Computed values

Q: What does DFT-LDA give for ZrSiO₄ (space group F4̄3m, cubic)?
A: The bulk modulus is 111 GPa.
As measured, ZrSiO4 (phase not stated) has a bulk modulus of 228 GPa.

Task: estimate the rigid-ion Morse (force field) result for Zr4GeO10 (space group R-3m).
Answer: bulk modulus 295 GPa

Q: What does r²SCAN give for InI (space group Cmcm)?
A: The bulk modulus is 14 GPa.

Task: estimate the PET-OMat-S (machine-learned potential) result for CaNi₂ (space group Fd3̄m, cubic) (on the lattice of CaPd2).
Answer: bulk modulus 16 GPa

Q: What does GFN1-xTB (tight binding) give for AlP (space group R3̄m, rhombohedral) (on the lattice of GaP)?
A: The bulk modulus is 46 GPa.
In the lab, unstrained AlP (F-43m) shows a bulk modulus of 95 GPa.

Task: estimate the rev-vdW-DF2 result for In₂Al₂P₃Sb (space group Amm2, orthorhombic) (Ima2 order).
Answer: bulk modulus 61 GPa

Task: estimate the PET-OMAD-S (machine-learned potential) result for YIn₅N₆ (space group P2/m, monoclinic).
Answer: bulk modulus 161 GPa

Q: What does GGA-PBEsol give for Mn (space group Im3̄m, cubic)?
A: The bulk modulus is 308 GPa.
In experiments on Mn (α, I-43m), the bulk modulus is 120 GPa.

Q: What does PET-OMAD-S (machine-learned potential) give for Mo₃AlC₂ (space group P6₃/mmc, hexagonal)?
A: The bulk modulus is 212 GPa.

Task: estimate the PET-OMAD-S (machine-learned potential) result for InAl₂AsBi₂ (space group Cm, monoclinic).
Answer: bulk modulus 45 GPa

Task: estimate the DFT-LDA result for AsPSeTe₂ (space group R3m, rhombohedral).
Answer: bulk modulus 44 GPa

Task: estimate the PBE+D3(BJ) result for PTaF₈ (space group Cmmm, orthorhombic).
Answer: bulk modulus 13 GPa

Q: What does r²SCAN give for B2 TiCo (space group Pm-3m)?
A: The bulk modulus is 161 GPa.
In the lab, it shows a bulk modulus of 154 GPa.

Task: estimate the PET-OMat-S (machine-learned potential) result for Al₂CS (space group P3m1, trigonal).
Answer: bulk modulus 90 GPa

Q: What does SevenNet-l3i5+D3(BJ) (machine-learned potential) give for LiSbO₂ (space group R3̄m, rhombohedral)?
A: The bulk modulus is 81 GPa.

Q: What does GFN1-xTB (tight binding) give for TaNbW2Se8 (space group Pmm2)?
A: The bulk modulus is 55 GPa.

Task: estimate the SevenNet-0 (machine-learned potential) result for Ge₃Sn₃N₈ (space group Cc, monoclinic).
Answer: bulk modulus 121 GPa

Q: What does SevenNet-l3i5 (machine-learned potential) give for TiMoRu₃Co₃ (space group Pm, monoclinic)?
A: The bulk modulus is 240 GPa.

Task: estimate the CHGNet 0.3.0 (machine-learned potential) result for Ni₂SeO (space group P4/mmm, tetragonal).
Answer: bulk modulus 148 GPa

Task: estimate the GGA-PBEsol result for BaPbHf₂O₆ (space group Pmm2, orthorhombic).
Answer: bulk modulus 161 GPa

Task: estimate the PET-OMAD-S+D3(BJ) (machine-learned potential) result for Mg₂CdZnS₄ (space group P3m1, trigonal) (on the lattice of Mg2CdZnSe4).
Answer: bulk modulus 35 GPa

Q: What does MACE-MPA-0+D3(BJ) (machine-learned potential) give for InAlO₃ (space group Cm, monoclinic)?
A: The bulk modulus is 166 GPa.

Task: estimate the SevenNet-0 (machine-learned potential) result for La₄O₄SSe (space group P2/m, monoclinic).
Answer: bulk modulus 88 GPa

Task: estimate the PET-OMat-S (machine-learned potential) result for InGa₃AlP₅ (space group R3m, rhombohedral).
Answer: bulk modulus 73 GPa

Q: What does GFN1-xTB (tight binding) give for NbW2ReSe8 (space group Pmm2) (remark: doubtful: it relaxed to a cell whose proportions differ from the given one's by over 8%)?
A: The bulk modulus is 52 GPa.

Task: estimate the PET-OMat-S (machine-learned potential) result for LiSbTe₂ (space group Imma, orthorhombic).
Answer: bulk modulus 41 GPa

Q: What does SevenNet-l3i5 (machine-learned potential) give for Hf₂Cr₃CN₄ (space group R3̄m, rhombohedral)?
A: The bulk modulus is 285 GPa.

Q: What does GGA-PBEsol give for K₃As (space group P6₃/mmc, hexagonal) (on the lattice of K3P)?
A: The bulk modulus is 18 GPa.

Task: estimate the GGA-PBE result for Pt₃Fe (space group Pm3̄m, cubic) (on the lattice of Ni3Fe).
Answer: bulk modulus 806 GPa

Task: estimate the PBE+D3 result for cubic Mg₂Ge.
Answer: bulk modulus 53 GPa
Measurements on Mg2Ge (Fm-3m) find a bulk modulus of 54.6 GPa (Voigt average from measured stiffnesses).

Task: estimate the PET-MAD-S 1.6 (machine-learned potential) result for Al₃AsSb₂ (space group Imm2, orthorhombic).
Answer: bulk modulus 55 GPa

Task: estimate the GGA-PBEsol result for L12 PtNi₃ (on the lattice of PtCu3).
Answer: bulk modulus 176 GPa